{"compound": "AlB2-type molybdenum diboride", "method": "LDA", "atomic volume [A^3/atom]": 8.5, "experimental value": "volume = 8.36 Å³/atom (diffraction)"}
{"compound": "ZnMgO₂", "space_group": "R-3m, No. 166", "system": "under biaxial strain of +1.5% in the (0001) plane", "method": "PBEsol", "atomic volume [A^3/atom]": 9.7}